## GaAl6As6Sb (R3m, rhombohedral), -0.5% equibiaxial strain in (0001)
DFT-PBE results
lattice constant a: 4.086 Å
lattice constant c: 70.57 Å
density: 3.921 g/cm³
mean distance to the nearest neighbour: 2.492 Å
shortest distance from Al to its first shell of neighbours: 2.480 Å
longest distance from Al to its first shell of neighbours: 2.590 Å

## Pb2TiSiO6 (Fm-3m, cubic)
MACE-MPA-0 (machine-learned potential) results
shear modulus (Hill average): 88.79 GPa
Young's modulus (Hill average): 230.0 GPa
Poisson's ratio (Hill average): 0.295
longitudinal speed of sound in a polycrystal: 6.024 km/s
transverse speed of sound in a polycrystal: 3.246 km/s
elastic Debye temperature: 477.2 K

## YAlN2 (P3m1, trigonal)
SCAN results
mean electron mass: 0.26 m_e

## InGa5P6 (Cm), -1.5% biaxial strain in the (001) plane
PBE+rVV10L results
calculated smallest direct gap: 1.136 eV

## YIn5N6 (P2/m, monoclinic), same cell size and shape as YSc5N6
DFT-PBEsol results
remark: doubtful
hole mass (harmonic mean over directions): 0.419 m_e

## ordered Sn0.5Ge0.5Pb3 (P-42m, tetragonal), +0.75% equibiaxial strain in (001)
DFT-PBE results
calculated band gap: 0.00 eV

## Mg2Cu3O5 (I-4m2), at 12 GPa
DFT-PBE results
density: 5.295 g/cm³
mean distance to the nearest neighbour: 1.940 Å
mean distance from the Cu site to its 4 nearest neighbours: 1.936 Å

## SbAlNP (R3m, rhombohedral), same cell size and shape as GaAlNP
DFT-PBE results
calculated band gap: 0.00 eV

## BeCdHgSe3 (P3m1, trigonal)
DFT-PBEsol results
remark: without LO-TO splitting
top optical phonon: 517 cm-1

## ScInGa2O6 (R3), +1.5% biaxial strain in the (0001) plane
DFT-PBEsol results
volume: 11.1 Å³/atom

## GaBPSb (P3m1), +0.8% biaxial strain in the (10-10) plane
DFT (LDA) results
lattice constant c: 6.274 Å
density: 5.136 g/cm³
mean distance to the nearest neighbour: 2.141 Å
shortest distance from Sb to its first shell of neighbours: 2.286 Å
longest distance from Sb to its first shell of neighbours: 2.295 Å
strain normal to the (10-10) plane: -0.313 %

## Fe6NiPt (P4/mmm, tetragonal)
PET-OMat-S (machine-learned potential) results
remark: doubtful: it relaxed to a cell whose proportions differ from the given one's by over 8%
volume: 12.3 Å³/atom

## SnZn3Se4 (P4/mmm, tetragonal), same cell size and shape as SnZn3S4
rev-vdW-DF2 results
calculated band gap: 0.00 eV

## ordered GaSe0.25S0.75 (Pm, monoclinic)
DFT-PBEsol results
remark: doubtful
mean electron mass: 0.37 m_e

## Si4C3Ge (Cm)
DFT-PBEsol results
energy of formation: 0.52 eV/atom

## MnAu (Pm-3m, cubic), same cell size and shape as MnZn
DFT-PBE results
bulk modulus: 288 GPa

## TiWN (P31m, trigonal), -1.2% equibiaxial strain in (0001)
PET-MAD-S 1.6 (machine-learned potential) results
energy relative to the unstrained cell: 3.866 meV/atom
mean in-plane stress, positive in tension: -4.238 GPa

## ordered AlP0.6As0.4 (I-4m2, tetragonal), -2.25% equibiaxial strain in (110)
DFT-r2SCAN results
volume: 20.9 Å³/atom

## calcium iron hydride (Ca2FeH6) (Fm-3m, cubic)
DFT-PBE results
bulk modulus: 60 GPa

## ordered W0.5Mo0.5 (Cmmm, orthorhombic), +0.8% equibiaxial strain in (100)
DFT (LDA) results
lowest optical phonon at the zone centre (negative if imaginary): 142.1 cm⁻¹

## HfWN2 (P-6m2, hexagonal), pressurized to 4 GPa
SCAN results
density of states within about 0.2 eV of the Fermi level: 0.207 states/eV per atom
mean Fermi velocity: 2.930 10⁵ m/s

## CsGeFI2 (P4/mmm, tetragonal)
PET-MAD-S 1.6 (machine-learned potential) results
volume: 33.2 Å³/atom

## MoSeTe (P-6m2, hexagonal)
TPSS results
remark: doubtful: it includes the strain energy of another functional's geometry
energy of formation: -0.43 eV/atom

## In3Al3PAs5 (Cm), -4.5% uniaxial strain along [001]
DFT-PBEsol results
calculated band gap: 0.56 eV

## Fe3Ge (Pm-3m, cubic), -1.5% uniaxial deformation along [110]
DFT-PBEsol results
net moment: 1.56 μB/atom
experiment: unstrained Fe3Ge (cubic, Pm-3m): saturation moment per atom = 1.65 μB

## SrTiN2 (P4/nmm, tetragonal), pressurized to 10 GPa
DFT-r2SCAN results
remark: doubtful
mean electron mass: 0.26 m_e

## WMo2Si6 (C222, orthorhombic), -0.5% equibiaxial strain in (010)
PET-OMat-S (machine-learned potential) results
energy relative to the unstrained cell: 1.016 meV/atom
mean in-plane stress, positive in tension: -2.361 GPa

## hcp Au (P63/mmc)
DFT-PBEsol results
volume: 17.0 Å³/atom
experiment: volume = 17.77 Å³/atom (diffraction)

## ordered GeS0.25Se1.75 (C2, monoclinic)
TPSS results
calculated smallest direct gap: 2.088 eV

## Ba3CaAs2O (P4/mmm, tetragonal)
DFT-PBEsol results
energy of formation: -1.37 eV/atom

## MgZn2O3 (P63mc)
DFT-r2SCAN results
lattice constant a: 3.253 Å
lattice constant c: 15.51 Å
density: 4.743 g/cm³
mean distance to the nearest neighbour: 1.972 Å
shortest distance from Zn to its first shell of neighbours: 1.976 Å
longest distance from Zn to its first shell of neighbours: 1.986 Å

## Ag3IBr2 (P-3m1)
PBE+D4 results
volume: 24.8 Å³/atom